Computed values

Crystal, Symmetry, Case, Method, Result, lab value
Ta2WAl, P4/mmm, -, PBEsol, elastic constant C33 312.4 GPa; elastic constant C44 111.6 GPa; Poisson's ratio ν_H in the Hill approximation 0.308; polycrystalline longitudinal elastic wave velocity v_l 4.782 km s⁻¹; transverse wave speed c_T in a polycrystalline solid 2.518 km s⁻¹; Debye temperature (elastic) 329.0 K, -
CsRbMg2Sb2, "P4mm, tetragonal", -, r2SCAN, elastic constant C33 25.70 GPa; elastic constant C44 7.32 GPa; Poisson's ratio ν_H in the Hill approximation 0.246; polycrystalline longitudinal elastic wave velocity v_l 3.022 km s⁻¹; transverse wave speed c_T in a polycrystalline solid 1.754 km s⁻¹; Debye temperature (elastic) 176.1 K, -
MgCdSc4O2, "R-3m, rhombohedral", (1+1) SL, PBEsol, elastic constant C33 167.9 GPa; elastic constant C44 39.96 GPa; Poisson's ratio ν_H in the Hill approximation 0.270; polycrystalline longitudinal elastic wave velocity v_l 5.963 km s⁻¹; transverse wave speed c_T in a polycrystalline solid 3.349 km s⁻¹; Debye temperature (elastic) 435.8 K, -
CaGeN, "P4/nmm, tetragonal", -, PBEsol, elastic constant C33 282.7 GPa; elastic constant C44 52.99 GPa; Poisson's ratio ν_H in the Hill approximation 0.242; polycrystalline longitudinal elastic wave velocity v_l 6.023 km s⁻¹; transverse wave speed c_T in a polycrystalline solid 3.512 km s⁻¹; Debye temperature (elastic) 464.6 K, -
Ba4PbP, "P4/mmm, tetragonal", -, PBEsol, elastic constant C33 52.47 GPa; elastic constant C44 5.38 GPa; highest Γ-point phonon frequency of the simulation cell 177.8 1/cm; Poisson's ratio ν_H in the Hill approximation 0.328; polycrystalline longitudinal elastic wave velocity v_l 2.682 km s⁻¹; transverse wave speed c_T in a polycrystalline solid 1.357 km s⁻¹, -
molybdenum hemicarbide, "P-3m1, trigonal", -, r2SCAN, elastic constant C33 491.3 GPa; elastic constant C44 135.1 GPa; Poisson's ratio ν_H in the Hill approximation 0.273; polycrystalline longitudinal elastic wave velocity v_l 7.323 km s⁻¹; transverse wave speed c_T in a polycrystalline solid 4.092 km s⁻¹; Debye temperature (elastic) 584.6 K, "Mo2C (Pbcn): Poisson's ratio 0.264 (ultrasonic pulse-echo), longitudinal speed of sound 6.906 km/s (polycrystal, ultrasonic pulse-echo), transverse speed of sound 3.905 km/s (polycrystal, ultrasonic pulse-echo); MoC0.5 (alloy, β): Debye temperature 492 K (calorimetric, computed per mole of metal atoms only, low-temperature specific heat)"
BaCa2Mg, "P4mm, tetragonal", -, r2SCAN, elastic constant C33 17.54 GPa; elastic constant C44 13.41 GPa; Poisson's ratio ν_H in the Hill approximation 0.316; polycrystalline longitudinal elastic wave velocity v_l 3.305 km s⁻¹; transverse wave speed c_T in a polycrystalline solid 1.715 km s⁻¹; Debye temperature (elastic) 163.6 K, -
BaSrMg2Co2Ga4, "P4/mmm, tetragonal", (1+1) SL, r2SCAN, elastic constant C33 150.0 GPa; elastic constant C44 22.73 GPa; Poisson's ratio ν_H in the Hill approximation 0.241; polycrystalline longitudinal elastic wave velocity v_l 4.701 km s⁻¹; transverse wave speed c_T in a polycrystalline solid 2.745 km s⁻¹; Debye temperature (elastic) 328.3 K, -